Simulation summary

| Crystal | Symmetry | Case | Functional | Remark | Result | experimental value |
|---|---|---|---|---|---|---|
| tetragonal ordered HgTe0.8Se0.2 | I-4, No. 82 | - | r²SCAN+rVV10 | - | magnetic moment per atom 0.00 μB/atom | - |
| monoclinic Cd2Sn2Sb3P | C2, No. 5 | temperature: 300 | Boltzmann equation in PET-MAD, on a structure that the potential relaxed and DFT didn't | - | average phonon linewidth-to-frequency ratio at 300 K from the Boltzmann transport equation with a machine-learned interatomic potential 1.36 %; relative coherence contribution to the lattice thermal conductivity at 300 K (BTE, machine-learned potential) 1.09 %; fraction of the scattering of heat-carrying phonons arising from four-phonon (4ph) processes at 300 K in a Boltzmann transport calculation with a machine learning interatomic potential (MLIP) 12.8 %; phonon mean-free-path at a normalised accumulated thermal conductivity of 0.5 at 300 K (Peierls–Boltzmann equation, ML interatomic potential) 188.9 nm | - |
| cubic VReBe4 | F-43m, No. 216 | - | G0W0@r²SCAN | - | hot-electron lifetime at 2 eV (G0W0) 7.2 fs; electron inelastic mean free path λ at 2 eV in the G0W0 approximation 3.0 nm; electron inelastic mean free path λ at 5 eV in the G0W0 approximation 1.1 nm; τ_h at 2 eV (G₀W₀) 11.2 fs; hole λ_inel (2 eV, G₀W₀) 2.7 nm | - |
| monoclinic Tb2Cr2C3 | C2/m, No. 12 | - | r²SCAN | 4f moments left out | magnetic moment per atom 0.00 μB/atom | - |
| cubic Laves phase ScAl2 | - | - | r²SCAN | - | volume 18.0 Å³ per atom | - |
| Li2CdGeS4 | Pmn21 | - | r²SCAN+rVV10 | - | mass density 3.24 g/cm^3; formation energy with respect to competing phases -11 meV/atom; E_coh 3.61 eV per atom | - |
| gamma-barium pentafluoroaluminate(010) surface | - | - | r²SCAN+rVV10 | - | specific surface energy 0.61 J m⁻² | - |
| monoclinic Ga8O5(BO4)(BO3)3 | Cm, No. 8 | - | phonons at Γ and the response to a field (r²SCAN) | - | static dielectric constant ε_s (AMSET input) 7.8; effective polar optical phonon energy 70 meV | - |
| Ra3Y4O9 | R32 | - | DD-RSH-CAM with spin-orbit coupling | - | offset of the lowest direct gap above the band gap calculated with DD-RSH-CAM 0.05 eV | - |
| monoclinic Cu2Al2Te3S | C2, No. 5 | - | Boltzmann equation in r²SCAN | - | r2SCAN BTE coherent share of κ_lat at 300 K 0.88 %; lattice thermal conductivity anisotropy ratio κ_max/κ_min at 300 K (BTE, r2SCAN) 1.22; 300 K lattice thermal conductivity (LTC) in the lowest-κ direction from r2SCAN Boltzmann transport calculations 6.27 W/m-K; average phonon linewidth-to-frequency ratio at 300 K from the Boltzmann transport equation with r2SCAN 1.94 %; Tr(κ_L)/3 (r2SCAN, T = 300 K) 7 W/m-K | - |
| cubic Ti3Zn2O(211) surface | P4132, No. 213 | - | r²SCAN+rVV10 | - | specific surface energy 2.24 J m⁻² | - |
| monoclinic Cu2CdGeTe2S2 | C2, No. 5 | - | Boltzmann equation in r²SCAN | - | r2SCAN BTE coherent share of κ_lat at 300 K 2.14 %; lattice thermal conductivity anisotropy ratio κ_max/κ_min at 300 K (BTE, r2SCAN) 1.14; 300 K lattice thermal conductivity (LTC) in the lowest-κ direction from r2SCAN Boltzmann transport calculations 3.38 W/m-K; mean phonon Γ/ω (r2SCAN, 300 K) 2.4 %; direction-averaged lattice contribution to the thermal conductivity at 300 K from Boltzmann transport theory at the r2SCAN level 3.67 W/m-K | - |
| monoclinic CuWO3F2 | P21/m, No. 11 | - | Boltzmann equation in r²SCAN+U | - | coherence fraction κ_C/κ_L at 300 K (r2SCAN+U, BTE) 14.93 %; mode-averaged phonon linewidth normalized by frequency at 300 K in r2SCAN with a Hubbard U correction 4.0 % | - |
| monoclinic Sc2Nb | C2/m, No. 12 | - | r²SCAN | - | formation energy per atom 0.08 eV per atom | - |
| calcite-type gallium borate | R-3c, No. 167 | - | HSE06 with spin-orbit coupling where it matters, averaged at 300 K, over all directions | - | average hole effective mass (HSE06) 2.33 m_0 | - |
| Ba2Sn | Pnma | - | Meep, on r²SCAN with the gap of HSE06 | - | wire-grid polarizer extinction ratio at 248 nm 13.0 dB; transmission of the wire grid at 248 nm 38 % | - |
| orthorhombic MgCd2Se2S | Cmc21, No. 36 | - | HSE | - | calculated smallest valence-to-conduction band separation at the same k-point 2.41 eV; calculated E_gap with SO coupling 2.31 eV; mass density 4.54 g/cm^3; formation energy with respect to competing phases 32 meV/atom | - |
| tetragonal ordered Mg0.2Zn0.8Se(120) surface | I-4, No. 82 | - | r²SCAN | - | specific surface energy 0.44 J m⁻² | - |
| CrFeP | Pnma | - | r²SCAN | - | largest site-resolved magnetic moment 2.64 μB; saturation magnetization 0.00 T; energy gain of the FM state over the most stable alternative spin configuration -295 meV per magnetic atom | - |
| hexagonal Mn3Ir | P63/mmc, No. 194 | - | r²SCAN | - | bulk elastic modulus 136 GPa | - |
| Ru3Os | P63/mmc | - | GGA-PBEsol | - | mass density 15.23 g/cm^3; formation energy with respect to competing phases -1 meV/atom; total density of states (TDOS) at E_F 0.69 per eV per atom | - |
| α-vanadium pentoxide | Pmmn, No. 59 | - | r²SCAN+rVV10 | - | formation energy per atom -2.49 eV per atom | formation enthalpy -1550 kJ/mol, or -2.295 eV/atom (298 K, Kubaschewski thermochemical tables) |
| tetragonal CuBe2GaSe4 | I-4, No. 82 | - | HSE | - | formation energy per atom -0.77 eV per atom | - |
| Nb2Al | P42/mnm | - | r²SCAN | - | electrical resistivity of a square nanowire 8 nm wide at 300 K (r2SCAN, with any SOC correction) 143.1 uOhm cm; electron transport relaxation time τ_tr at 300 K (Drude model, r2SCAN, incl. any SOC correction) 8.1 fs; ρ_ph(77 K) from Ziman's formula (r2SCAN, with any SOC correction) 16.96 uOhm cm; bare plasma frequency from the r2SCAN functional, after any correction for spin-orbit effects 2.22 eV; phonon-limited temperature coefficient of resistivity α (300 K) 0.369 % per K; r2SCAN electrical resistivity anisotropy ratio (max/min, including any SOC correction) 1.05 | - |
| tetragonal V5GeSi2 | I4/mcm, No. 140 | - | r²SCAN | - | electrical resistivity of a square nanowire 8 nm wide at 300 K (r2SCAN, with any SOC correction) 60.0 uOhm cm; Drude relaxation time at 300 K 11.9 fs; ρ_ph(77 K) from Ziman's formula (r2SCAN, with any SOC correction) 4.11 uOhm cm; r2SCAN plasma frequency 3.07 eV; phonon-limited TCR at 300 K (r2SCAN, including any SOC correction) 0.399 % per K; r2SCAN electrical resistivity anisotropy ratio (max/min, including any SOC correction) 1.06 | - |
| tetragonal Pr3CuN3 | P4/mmm, No. 123 | - | r²SCAN+rVV10, with independent particles | - | Im(ñ) of the film at 193 nm 1.50; real part of the film's complex refractive index at 193 nm 2.28 | - |
| N-Nb2O5 | C2/m | - | a calculation of effective masses (r²SCAN on HSE06's structure, without spin-orbit coupling) | or more | hole effective mass in the heaviest direction 50 m_0 | - |
| kotulskite (palladium monotelluride) | P63/mmc, No. 194 | (10-10) slab | r²SCAN | - | specific surface energy 0.47 J m⁻² | - |
| trigonal NbVGeC | P-3m1, No. 164 | - | r²SCAN | - | bulk elastic modulus 194 GPa | - |
| tetragonal Sr2MnZn2As2O2(103) surface | I4/mmm, No. 139 | - | r²SCAN | - | E_vac − E_F 2.05 eV | - |
| KCrO2 | P63/mmc | - | r²SCAN+U | - | bulk elastic modulus 128 GPa | - |
| tetragonal Ti5Se4 | I4/m, No. 87 | - | r²SCAN | - | rms group velocity of electrons at the Fermi energy 1.79 10⁵ m/s; plasma frequency for light polarized along a 1.45 eV; unscreened plasma frequency along b 1.45 eV; plasma frequency along the c axis 1.40 eV | - |